Simulation summary

## half-Heusler ZrPdSn
DFT (PBEsol) results
bulk modulus: 133 GPa

## YScCTe [P-3m1]
vdW-DF results
energy of formation: -0.99 eV per atom

## B3PAsSb [Cm], +1.6% uniaxial strain along [100]
PET-OMAD-S (machine-learned potential) results
volume: 14.2 Å³ per atom

## Ga<sub>5</sub>PSb<sub>4</sub> [R3m], in the unit cell of In<sub>5</sub>PSb<sub>4</sub>
PET-OMat-S (machine-learned potential) results
lowest optical phonon at the zone centre (negative if imaginary): 32.22 cm⁻¹

## tetragonal Cu<sub>2</sub>CdGeSe<sub>4</sub>, uniaxial [100] strain of -0.8%
PET-OMat-S+D3(BJ) (machine-learned potential) results
energy relative to the unstrained cell: 0.130 meV/atom
uniaxial stress, positive in tension: -0.241 GPa

## ZrTi3N2 [Imma]
DFT (PBEsol) results
remark: without LO-TO splitting
top optical phonon: 637 cm⁻¹

## half-Heusler VCoGe
HSE06 hybrid DFT results
elastic constant C44: 102.8 GPa
Poisson's ratio (Hill average): 0.288
longitudinal speed of sound in a polycrystal: 6.743 km/s
transverse speed of sound in a polycrystal: 3.678 km/s
elastic Debye temperature: 514.0 K

## Al<sub>2</sub>In<sub>2</sub>PAsSb<sub>2</sub> [Cm], uniaxial [100] strain of -0.5%
DFT (PBEsol) results
energy relative to the unstrained cell: 0.195 meV/atom
uniaxial stress, positive in tension: -0.451 GPa

## Cd<sub>3</sub>ZnO<sub>4</sub> (cadmium zinc oxide) [Pm], shear strain of +3.6% between the [001] and [010] directions
r2SCAN meta-GGA results
lowest optical phonon at the zone centre (negative if imaginary): 46.87 cm⁻¹

## Ge<sub>3</sub>C [R-3m], (0001)-plane biaxial strain: +1.6%
r2SCAN meta-GGA results
density of states within about 0.2 eV of the Fermi level: 0.046 states/eV per atom
energy relative to the unstrained cell: 5.893 meV/atom
mean in-plane stress, positive in tension: 3.341 GPa

## Rb3K2AgBiSb [R3m]
mBEEF results
energy of formation: -0.47 eV per atom

## W<sub>2</sub>Ga intermetallic [Fmmm]
PET-MAD-S 1.6 (machine-learned potential) results
volume: 15.5 Å³ per atom

## EuGe2-type BaSi<sub>2</sub>, under an applied pressure of 4 GPa
MS2 results
volume: 23.7 Å³ per atom
measured: BaSi2 (P-3m1) at ambient pressure: volume = 25.20 Å³/atom (diffraction)

## MnIn<sub>4</sub> intermetallic [Im-3m]
PET-OMat-S (machine-learned potential) results
energy of formation: 0.02 eV per atom

## MgCdSi2As4 [I-4]
PBE0-1/3 results
computed band gap: 2.95 eV

## Ti<sub>2</sub>CuAl<sub>3</sub> intermetallic [R-3m]
DFT (PBEsol) results
transverse speed of sound in a polycrystal: 4.668 km/s
elastic Debye temperature: 623.6 K

## Y<sub>3</sub>As<sub>2</sub>Bi [P-3m1]
r2SCAN meta-GGA results
density of states within about 0.2 eV of the Fermi level: 0.159 states/eV per atom

## Ga<sub>4</sub>N<sub>2</sub>PAs [P-42m]
DFT (PBEsol) results
volume: 15.9 Å³ per atom

## ZnTiF<sub>6</sub> (zinc titanium fluoride) [Fm-3m]
SevenNet-0 (machine-learned potential) results
volume: 15.2 Å³ per atom

## IrGaGe [F-43m]
DFT (PBEsol) results
elastic constant C44: 21.23 GPa
Poisson's ratio (Hill average): 0.439
longitudinal speed of sound in a polycrystal: 4.002 km/s
transverse speed of sound in a polycrystal: 1.317 km/s
elastic Debye temperature: 173.5 K

## MoP [P63/mmc]
PET-OMAD-S (machine-learned potential) results
volume: 14.1 Å³ per atom
measured: MoP (P-6m2): volume = 14.35 Å³/atom (diffraction)

## Cs<sub>2</sub>Al<sub>2</sub>As<sub>2</sub>S [C2/m], under an applied pressure of 6 GPa
r2SCAN+SOC results
volume: 25.6 Å³ per atom

## LiCu<sub>2</sub>Si (lithium copper silicide) [Fm-3m]
AM05 results
lowest optical phonon at the zone centre (negative if imaginary): 142.4 cm⁻¹

## HfPtSe2Te2 [C2/m]
rVV10 results
computed band gap: 0.00 eV